DFT results

We ran HSE on the ScNi2Cu4(101) surface (I4/mmm) (film thickness 3.7 Å) and found that its workfunction is 4.6 eV.
We ran OFR2 on Zn substituting for Cr in K2LiCrF6 (Fm-3m) (1 in 4) (remark: doubtful: it includes the strain energy of another functional's geometry) and found that its substitution energy is 3.0 eV.
When Ni substituting for Mn in MnRh2Al (Fm-3m) (1 in 8) is calculated with GGA-PBEsol, the lattice constant a is 5.950 Å, the average distance from the impurity site to the 8 nearest atoms is 2.558 Å and the lattice volume change on a per-atom basis is -0.376 %.
When the (100) surface of Pt4Au (I4/m) (9.4 Å film) is calculated with PET-OMAD-S (machine-learned potential), the surface energy is 1.9 J/m^2.
When the Ca2Ge3O8(110) surface (C2/m) (film thickness 15.4 Å) is calculated with OFR2 (remark: doubtful: it includes the strain energy of another functional's geometry), the surface energy is 1.0 J/m^2.
When Se substituting for O (site 3 of 3) in Na3InP2O8 (C2/m) (1 in 24) is calculated with HISS, the computed maximum gap around the Fermi energy is 5.451 eV and the computed HOMO-LUMO gap is 5.451 eV.
We ran HSEsol on a neutral La-on-In antisite (next to 6 In, 6 La and 2 Sr) in SrLa5In6 (Immm) (24-atom cell) and found that its electronic DOS in a window of about ±0.4 eV centered on the Fermi energy is 0.615 states/eV per atom.
When substitutional Ge on the Al site (site 2 of 3) in FeAl6 (Cmcm) (sublattice concentration 1/24) is calculated with r²SCAN, the substitution energy is 0.7 eV.
When substitutional Cl on the O site (next to 2 Ir and 1 Ru) in RuIrO4 (Cmmm) (sublattice concentration 1/16) is calculated with HSE, the substitution energy is 2.7 eV.
We ran MS1 on a 2D form of Hf2PtS3Se3 and found that its electron affinity (EA) is 4.7 eV.
When substitutional Cl on the S site (3-fold site) in Chevrel-phase Mo6TlS8 (sublattice concentration 1/16) is calculated with r²SCAN, the electronic DOS in a window of about ±0.4 eV centered on the Fermi energy is 0.546 states/eV per atom.
When Sr6N2BiSb (Fm-3m) is calculated with PET-MAD-S 1.6 (machine-learned potential), the bulk modulus K is 48 GPa.
We ran DFT-LDA on the ZrGe3(001) surface (Cmcm) (film thickness 5.7 Å) and found that its workfunction is 4.5 eV.
When a slab model of the (010) surface of V4Ni2P3 (~10 Å slab cut parallel to {10-10} of the hexagonal parent structure, with Ta occupying the outermost V sites) is calculated with HSEsol, the electronic DOS in a window of about ±0.2 eV centered on the Fermi energy is 0.464 states/eV per atom.
When Zr3CoGe2 (Pnma) is calculated with GGA-PBEsol, the softest optical mode frequency at q = 0 (negative if unstable) is 63.60 cm-1.
When a neutral Zn antisite on the Ni site in ZnNi2Se4 (I41/amd) (relative to the pure elements, supercell of 28 atoms) is calculated with r²SCAN+rVV10, the formation energy is -0.2 eV.
When the W6Mo(101) surface (I4/mmm) (film thickness 9.4 Å) is calculated with r²SCAN+SOC (remark: doubtful: it includes the strain energy of another functional's geometry), the surface energy is 4.2 J/m^2.
When the (110) surface of Mn2PtPd (Pmmm) (4.4 Å film) is calculated with GGA-PBEsol (remark: not the ground state; doubtful: differences from other cells or methods may come from unequal k-meshes, smearings or other settings), the max. atomic spin moment m_s is 3.916 μ_B.
We ran PET-MAD-S 1.6+D3(BJ) (machine-learned potential) on LaFAt2 (R3m) and found that its VRH shear modulus G is 14.50 GPa, its Hill Young's modulus E_H is 36.82 GPa, its elastic constant C11 is 67.58 GPa, its elastic constant C12 is 31.19 GPa, its elastic constant C13 is 6.84 GPa and its elastic constant C33 is 36.21 GPa.
We ran r²SCAN+SOC on V2MoAl (P42/mmc) and found that its electronic DOS in a window of about ±0.4 eV centered on the Fermi energy is 1.143 states/eV per atom.
We ran PET-MAD-S 1.6 (machine-learned potential) on neutral interstitial Y in Y2PTe (R-3m) (relative to the pure elements, supercell of 28 atoms) and found that its formation energy is 4.5 eV.
We ran MACE-MPA-0 (machine-learned potential) on substitutional Sn on the Mg site in magnesium metagermanate ilmenite (sublattice concentration 1/8) and found that its substitution energy is 4.9 eV.
We ran HSE12s on the (100) surface of BaSF (C2/m) (5.9 Å film) and found that its computed E_g (direct) is 2.872 eV. Experimentally, bulk BaSF (C2/m) has a band gap of 2.7 eV (optical reflectance).
When a neutral S-on-Mo antisite (next to 4 S and 2 Se) in Nb2Mo3S7Se3 (Cm) (45-atom cell) is calculated with optB88-vdW, the electronic DOS in a window of about ±0.4 eV centered on the Fermi energy is 0.378 states/eV per atom.
When the TiV2Ir(110) surface (F-43m) (film thickness 8.5 Å) is calculated with MS-B86bl, the electronic DOS in a window of about ±0.2 eV centered on the Fermi energy is 1.167 states/eV per atom.
We ran r²SCAN+rVV10 on substitutional I on the Se site (3-fold site) in As2SSe2 (C2/m) (sublattice concentration 1/12) (remark: doubtful: it includes the strain energy of another functional's geometry) and found that its substitution energy is 0.2 eV.
We ran MS-B86bl on BaRh2Zn (R3m) and found that its electronic DOS in a window of about ±0.2 eV centered on the Fermi energy is 0.963 states/eV per atom and its mean carrier speed at the Fermi energy is 2.038 10⁵ m/s.
When Sb substituting for Nb in C15 NbCo2 (Fd-3m) (1 in 8) is calculated with HSE, the electronic DOS in a window of about ±0.4 eV centered on the Fermi energy is 0.767 states/eV per atom.
We ran PET-OMAD-S (machine-learned potential) on a neutral Sc antisite on the Al site in Sc3PtGa2Al3 (P-62m) (relative to the pure elements, supercell of 27 atoms) and found that its formation energy is 0.8 eV.
When substitutional Zn on the Co site in Fe2CoPd9 (P4/mmm) (sublattice concentration 1/4) is calculated with r²SCAN (remark: doubtful: the run may have ended in a false, metastable or unconverged electronic or spin state), the lattice constant a is 3.866 Å, the unit cell dimension c is 11.52 Å and the average distance from the impurity site to the 12 nearest atoms is 2.741 Å.
We ran PBEsol+DMFT on N substituting for O (next to 2 Ta) in Sr3Ta2TiO9 (P-3m1) (11.1% N) and found that its largest paramagnetic-state d-shell local moment at long times is 0.205 μ_B and its max. instantaneous d moment is 1.263 μ_B.
When the MnFeAl(100) surface (P4/nmm) (film thickness 4.2 Å) is calculated with r²SCAN, the net magnetic moment μ is 2.2 μB/atom.